Computed values

Within r2SCAN meta-GGA, 6R-calcium disilicide in R$\bar{3}$m, no. 166 is found to have a cell volume per atom of 21.9 Å³ per atom. In experiments on CaSi2 (P-3m1), the volume is 22.25 Å³/atom (diffraction).

Within DFT (PBE), GeSi5C5Sn in P3m1 (+1% biaxial strain in the (0001) plane) is found to have a cell volume per atom of 13.0 Å³ per atom.

Within DFT (PBEsol), Co2AgCu in R3m (+1% biaxial strain in the (0001) plane) is found to have a cell volume per atom of 12.5 Å³ per atom.

Al$_2$N$_3$Sc in P3m1, no. 156 was studied in CHGNet 0.3.0 (machine-learned potential), where its cell volume per atom equals 11.9 Å³ per atom.